- rocksalt PbTe in Fm3̄m: PET-OMAD-S (machine-learned potential) energy of formation -0.37 eV/atom; vs expt.: formation enthalpy -70.7 kJ/mol (298 K)
- NaLiTaNbO₆ in R3: DFT-r2SCAN shear modulus (Hill average) 68.40 GPa, Young's modulus (Hill average) 172.4 GPa, elastic constant C11 215.8 GPa, elastic constant C12 59.60 GPa, elastic constant C13 73.84 GPa, elastic constant C33 233.5 GPa
- AgInSe₂ in P4/nmm, neutral In antisite on the Ag site (In_Ag), simulation box of 32 atoms: DFT-PBEsol density of states within about 0.4 eV of the Fermi level 0.283 states/eV per atom
- Cd₄SeS₃ in P4̄3m: DFT (LDA) calculated band gap 0.71 eV
- 3R-MoSe₂, two-dimensional structure, 2-layer: HSE06@PBE (remark: doubtful) electron affinity 3.54 eV
- K₆Si₂O₇ in P2₁/c, neutral K-site vacancy (V_K) (site 1 of 3), 30-site supercell, all Δμ = 0 relative to the elemental phases: DFT-r2SCAN defect formation energy 3.94 eV
- chalcopyrite CuInS₂: PBEsol+D3 (remark: doubtful: it includes the strain energy of another functional's geometry) energy of formation -0.58 eV/atom; vs expt.: formation enthalpy -221.7 kJ/mol
- orthorhombic NiGe (100) surface, 10.5 Å thick layer: DFT-PBEsol work function 4.51 eV
- Mo₂Se₃Te in P3m1, Bi substituting for Se (Bi_Se) (site 3 of 3), doped at 1 in 12, biaxially strained by -1.5% in the (0001) plane: PBE0 (remark: doubtful) net spin moment of the cell 0.000 μB, largest spin moment on one atom 0.000 μB
- Zn₂SnO₄ (010) surface in Pbam, 9.7 Å thick layer: DFT-PBE ionization energy 6.18 eV; vs expt.: Zn2SnO4 (Fd-3m): ionisation energy 7.94 eV
- 3R graphite (C): r2SCAN+rVV10 volume 8.7 Å³/atom; vs expt.: volume 8.74 Å³/atom (diffraction)
- AlHf₂VO₈ in I4̄, neutral Hf-site vacancy (v_Hf) (site 1 of 2), simulation box of 24 atoms: DFT-r2SCAN calculated widest gap near the Fermi level 1.296 eV, calculated gap between filled and empty levels 0.000 eV
- FeCoSi₄ (100) surface in C2/m, 12.3 Å thick layer: WC (remark: doubtful: it includes the strain energy of another functional's geometry) surface energy 1.61 J/m2
- ZrTi₂N₂O (110) surface in I4mm, 4.4 Å thick layer: DFT-r2SCAN density of states within about 0.2 eV of the Fermi level 0.531 states/eV per atom
- HfZr2S6 in P-3m1, (11-20) surface, 4.7 Å film: DFT-r2SCAN calculated smallest direct gap 0.869 eV
- Zr₂Fe (101) surface in I4/mcm, 10.4 Å thick layer: BLYP work function 2.83 eV
- ScGaN₂ in P3m1: DFT-r2SCAN mean electronic relative permittivity 5.925
- NbMoS4 in Pmma, Bi substituting for Nb, 1 in 4: PBE+D3(BJ) density of states within about 0.4 eV of the Fermi level 0.408 states/eV per atom
- Ge7Si3 in Imm2: DFT-PBE energy of formation 0.01 eV/atom
- AlTaO₄ (001) surface in C2/m, 12.3 Å thick layer: PBE0@PBE ionization energy 8.52 eV
- CsHClF (010) surface in Ima2, 3.4 Å thick layer: DFT-PBEsol electron affinity 1.52 eV
- MgO in Fm-3m, (001) surface, 6.3 Å film: DFT-r2SCAN surface energy 1.10 J/m2; vs expt.: surface energy 1.2 J/m² ((001) face, extrapolated to 0 K)
- TiIrSi₂ (010) surface in P2₁/m, 4.0 Å thick layer: DFT-PBEsol mean distance to the nearest neighbour 2.489 Å, distance between the film's outermost nuclei 2.624 Å, shortest distance between two atoms 2.438 Å
- beta1-NiZn (110) surface, 9.6 Å thick layer: WC (remark: doubtful: it includes the strain energy of another functional's geometry) surface energy 1.89 J/m2